rhombohedral barium silicofluoride (BaSiF6) (R-3) | PET-MAD-S 1.6 (machine-learned potential) | bulk modulus: 28 GPa
cubic AuGeSb (P2_13) | PET-MAD-S 1.6 (machine-learned potential) | bulk modulus: 89 GPa
elpasolite BiBr6Cs2Na | r2SCAN meta-GGA | bulk modulus: 18 GPa
cubic Cs3HO4S (P-43m) | GGA-PBEsol | bulk modulus: 22 GPa
monoclinic Pt2S8SnW (C2/m) | GFN1-xTB (tight binding) | bulk modulus: 31 GPa
Pd2AuCoSn4 (P-3m1) | MACE-MPA-0 (machine-learned potential) | bulk modulus: 90 GPa
orthorhombic Ag2BaSnZn (Imm2) | GGA-PBEsol | bulk modulus: 57 GPa
InAl5As4Sb2 (P3m1) | GGA-PBEsol | bulk modulus: 60 GPa
orthorhombic CoTa15 (Cmmm) | SevenNet-0 (machine-learned potential) | bulk modulus: 202 GPa
orthorhombic Mo2NbW5 (Cmmm), using the Ta2NbW5 cell parameters | GGA-PBEsol | bulk modulus: 260 GPa
Ni3Zn2PtCu9 (Cm) | PET-OMat-S (machine-learned potential) | bulk modulus: 153 GPa
orthorhombic Ir4Pt3 (Imm2) | PET-OMat-S (machine-learned potential) | bulk modulus: 286 GPa
monoclinic NiS4Ti2 (C2/m) | r2SCAN meta-GGA | bulk modulus: 98 GPa
tetragonal CuPt5 (P4/mmm) | HSEsol | bulk modulus: 270 GPa
tetragonal AgIn2Pt3 (P4/mmm) | PET-MAD-S 1.6 (machine-learned potential) | bulk modulus: 141 GPa
tetragonal BiGaHf2Pt2 (P-4m2) | PET-OMat-S+D3(BJ) (machine-learned potential) | bulk modulus: 149 GPa
monoclinic Co2Cu3Fe3 (Pm) | EAM (force field) | bulk modulus: 135 GPa
FePd2 (Pnma) | EAM (force field) | bulk modulus: 193 GPa
hexagonal CuNiSiSr (P6_3mc) | MACE-MPA-0 (machine-learned potential) | bulk modulus: 64 GPa
hexagonal CdN2W (P6_3/mmc) | HSE06 hybrid DFT | bulk modulus: 246 GPa
In4Bi (P-3m1) | MACE-MPA-0 (machine-learned potential) | bulk modulus: 32 GPa
SrZrO3 (R-3) | PET-OMat-S (machine-learned potential) | bulk modulus: 113 GPa [experimental value: SrZrO3 (Pnma): bulk modulus = 157 GPa (powder, quoted from McKnight et al. and Knight and Bull)]
Sc2TeSe (P1) | SevenNet-l3i5 (machine-learned potential) | bulk modulus: 74 GPa
orthorhombic Ge2HfO8Si (Pmmm), using the Ge2TiSiO8 cell parameters | MACE-MPA-0+D3(BJ) (machine-learned potential) | bulk modulus: 300 GPa
D022 ZrAl3 (I4/mmm) | optB88-vdW | bulk modulus: 95 GPa
tetragonal Al4CoLa2Ru3 (P-4m2) | PET-OMat-S (machine-learned potential) | bulk modulus: 98 GPa
cubic IrRh7 (Fm-3m) | HSE06 hybrid DFT | bulk modulus: 308 GPa
rhombohedral N2PbZr (R-3m) | GGA-PBEsol | bulk modulus: 160 GPa
Zr3Bi2As (Cmcm) | PET-OMAD-S (machine-learned potential) | bulk modulus: 101 GPa
tetragonal BeMnO2 (I-42d), using the BeMgO2 cell parameters | MACE-MPA-0 (machine-learned potential) | bulk modulus: 173 GPa
tetragonal ordered InP0.2Sb0.8 (I-4), under 3 GPa | GGA-PBEsol | bulk modulus: 60 GPa
cubic CGaV3 (Pm-3m) | HSE06 hybrid DFT (remark: doubtful) | bulk modulus: 173 GPa